Crystal, Space group, Method, Volume per atom [Å3/atom], experiment
GaPtLi2, "F-43m, no. 216", PET-MAD-S 1.6 (machine-learned potential), 14, volume = 13.97 Å³/atom (diffraction)